Computed values

## Ba2Cu3F12 [#2]
r²SCAN results
gap slope with pressure: -7.6 meV/GPa
theoretical gap slope with log volume: 0.47 eV
theoretical least direct gap slope with log volume: 0.51 eV
log moment slope with log volume: -0.04
hydrostatic bulk modulus: 61.5 GPa

## BaMg2P2 [I4/mmm]
r²SCAN results
gap slope with pressure: -37.6 meV/GPa
theoretical gap slope with log volume: 1.80 eV
theoretical least direct gap slope with log volume: 1.96 eV
hydrostatic bulk modulus: 47.8 GPa

## C8H10CdClN5O2S2 [#4]
r2SCAN+rVV10 results
gap slope with pressure: -41.6 meV/GPa
theoretical gap slope with log volume: 0.82 eV
theoretical least direct gap slope with log volume: 0.82 eV
hydrostatic bulk modulus: 19.7 GPa

## ZnRhF7 [#74]
r²SCAN results
gap slope with pressure: -36.8 meV/GPa
theoretical gap slope with log volume: 0.40 eV
theoretical least direct gap slope with log volume: 0.33 eV
log moment slope with log volume: 0.12
hydrostatic bulk modulus: 10.9 GPa

## La2AgPdO6 [#2]
r²SCAN results
gap slope with pressure: -7.1 meV/GPa
theoretical gap slope with log volume: 1.04 eV
theoretical least direct gap slope with log volume: 0.10 eV
log moment slope with log volume: 0.26
hydrostatic bulk modulus: 147 GPa

## rhombohedral Bi2Te3 [#166]
r2SCAN+rVV10 results
gap slope with pressure: -136 meV/GPa
theoretical gap slope with log volume: 3.70 eV
theoretical least direct gap slope with log volume: 3.70 eV
hydrostatic bulk modulus: 27.2 GPa
measured: pressure slope of the gap -20 meV/GPa, bulk modulus 32.5 GPa (alpha, rhombohedral tetradymite)

## Mg3CdO4 [Pmmm]
r²SCAN results
gap slope with pressure: 27.9 meV/GPa
theoretical gap slope with log volume: -4.47 eV
theoretical least direct gap slope with log volume: -6.52 eV
hydrostatic bulk modulus: 160 GPa

## Ag2As2O7 [#15]
r²SCAN results
gap slope with pressure: -5.3 meV/GPa
theoretical gap slope with log volume: 0.20 eV
theoretical least direct gap slope with log volume: 0.21 eV
log moment slope with log volume: -0.17
hydrostatic bulk modulus: 38.4 GPa

## Sb2Te3 [#164]
r2SCAN+rVV10 results
gap slope with pressure: -158 meV/GPa
theoretical gap slope with log volume: 4.56 eV
theoretical least direct gap slope with log volume: 3.53 eV
hydrostatic bulk modulus: 28.8 GPa
measured: Sb2Te3 (R-3m): bulk modulus 30.2 GPa (powder, high-pressure X-ray diffraction)

## Hg2GeSiP4 [I-4]
r²SCAN results
gap slope with pressure: 87.5 meV/GPa
theoretical gap slope with log volume: -6.98 eV
theoretical least direct gap slope with log volume: -7.13 eV
hydrostatic bulk modulus: 79.7 GPa

## Cu2MgRh4S8 [R-3m]
r²SCAN results
gap slope with pressure: -0.6 meV/GPa
theoretical gap slope with log volume: 0.07 eV
theoretical least direct gap slope with log volume: 0.31 eV
hydrostatic bulk modulus: 114 GPa

## linnaeite (Co3S4)
r²SCAN results
gap slope with pressure: -27.8 meV/GPa
theoretical gap slope with log volume: 2.98 eV
theoretical least direct gap slope with log volume: 2.88 eV
log moment slope with log volume: 1.17
hydrostatic bulk modulus: 107 GPa

## Ca2NiN2 [#139]
r²SCAN results
gap slope with pressure: -14.1 meV/GPa
theoretical gap slope with log volume: 1.29 eV
theoretical least direct gap slope with log volume: 1.08 eV
log moment slope with log volume: 0.13
hydrostatic bulk modulus: 91.5 GPa

## Mg14MnFeO16 [Pmmm]
r2SCAN+U results
gap slope with pressure: 38.0 meV/GPa
theoretical gap slope with log volume: -6.30 eV
log moment slope with log volume: 0.08
hydrostatic bulk modulus: 166 GPa

## La3AgGeTe7 [#173]
r2SCAN+rVV10 results
gap slope with pressure: -61.9 meV/GPa
theoretical gap slope with log volume: 2.85 eV
theoretical least direct gap slope with log volume: 1.81 eV
hydrostatic bulk modulus: 46.1 GPa

## SrTi11O20 [#2]
r2SCAN+U results
gap slope with pressure: -27.7 meV/GPa
theoretical gap slope with log volume: 4.15 eV
log moment slope with log volume: 0.28
hydrostatic bulk modulus: 150 GPa

## Na5CuO2Se [#123]
r²SCAN results
gap slope with pressure: 63.1 meV/GPa
theoretical gap slope with log volume: -2.47 eV
theoretical least direct gap slope with log volume: -2.85 eV
hydrostatic bulk modulus: 39.1 GPa

## La2ScRhO6 [P21/c]
r²SCAN results
gap slope with pressure: 17.2 meV/GPa
theoretical gap slope with log volume: -3.08 eV
theoretical least direct gap slope with log volume: -3.02 eV
hydrostatic bulk modulus: 179 GPa

## LaZnInTe3 [#63]
r2SCAN+rVV10 results
gap slope with pressure: -149 meV/GPa
theoretical gap slope with log volume: 3.58 eV
theoretical least direct gap slope with log volume: 2.82 eV
hydrostatic bulk modulus: 24.1 GPa

## Zr(H2PO4)(PO4)·2H2O [#4]
r2SCAN+rVV10 results
gap slope with pressure: 63.1 meV/GPa
theoretical gap slope with log volume: -1.54 eV
theoretical least direct gap slope with log volume: -1.63 eV
hydrostatic bulk modulus: 24.4 GPa

## CaTaSbO6 [P-31c]
r²SCAN results
gap slope with pressure: 15.9 meV/GPa
theoretical gap slope with log volume: -1.51 eV
theoretical least direct gap slope with log volume: -1.55 eV
hydrostatic bulk modulus: 95.0 GPa

## NiV3O8 [#1]
r2SCAN+U results
gap slope with pressure: -30.4 meV/GPa
theoretical gap slope with log volume: 4.52 eV
theoretical least direct gap slope with log volume: 3.70 eV
log moment slope with log volume: 0.05
hydrostatic bulk modulus: 148 GPa

## Ca2SnSe3 [Immm]
r2SCAN+rVV10 results
gap slope with pressure: -36.8 meV/GPa
theoretical gap slope with log volume: 2.00 eV
theoretical least direct gap slope with log volume: 2.02 eV
hydrostatic bulk modulus: 54.2 GPa

## BaCo2(AsO4)2 [R-3]
r2SCAN+U results
gap slope with pressure: 27.9 meV/GPa
theoretical gap slope with log volume: -1.52 eV
theoretical least direct gap slope with log volume: -0.12 eV
log moment slope with log volume: 0.00
hydrostatic bulk modulus: 54.6 GPa